Simulation summary

Q: What does r²SCAN+rVV10 give for LiVCl2F4 (I4/mmm)?
A: The electron density-of-states effective mass is 11 m0, the effective conduction band density of states (300 K) is 9e+20 per cm³, the energy of the next conduction band above the lowest one is 0.00 eV, the mh* is 1.9 m0, the m*_DOS,h is 4.3 m0 and the valence band effective density of states Nv at 300 K is 2.2e+20 per cm³.

Q: What does r2SCAN meta-GGA give for AgAuSe₂ (C2/m)?
A: The ħω_p (intraband, unscreened) is 1.71 eV, the minimum unscreened plasma energy over polarizations is 0.96 eV, the lowest bulk plasmon energy is 8.76 eV, the interband transition threshold is 0.72 eV, the solar absorptance of an opaque sample is 56 % and the T_lum (film thickness 10 nm) is 35 %.

Task: estimate the r2SCAN meta-GGA result for PbCu(CO₃)₂ (P-1).
Answer: magnetic moment per atom 0.00 μB per atom

Task: estimate the r²SCAN+rVV10 result for Hg₂Sn₃S₈ (C2/m).
Answer: hull distance 29 meV per atom, cohesive energy (E_coh) 3.21 eV atom⁻¹, D_calc 5.60 g/cm^3 and formation energy per atom including spin-orbit coupling -0.408 eV atom⁻¹

Task: estimate the r2SCAN meta-GGA result for MgTa₃Ru₄ (Pmmm).
Answer: imaginary part of the interband dielectric function at 3 eV 26 and imaginary part of the interband dielectric function at 5 eV 14

Q: What does r²SCAN+rVV10 give for Cs₃RuCl₇ (P4/mbm)?
A: The mean local plus induced spin moment per Ru atom is 2 μB.

Q: What does r2SCAN meta-GGA give for Sr₂CuIn (Amm2)?
A: The strontium 4d density of states at the Fermi energy per eV per strontium atom is 0.73, the copper 3d density of states at the Fermi energy per eV per copper atom is 0.10, the indium 5s density of states at the Fermi energy per eV per indium atom is 0.025 and the indium 5p density of states at the Fermi energy per eV per indium atom is 1.03.

Q: What does r2SCAN meta-GGA give for HoGa₃ (P6₃/mmc)?
A: The cell volume per atom is 18.7 Å³/atom.
In the lab, it shows a volume of 18.78 Å³/atom (diffraction).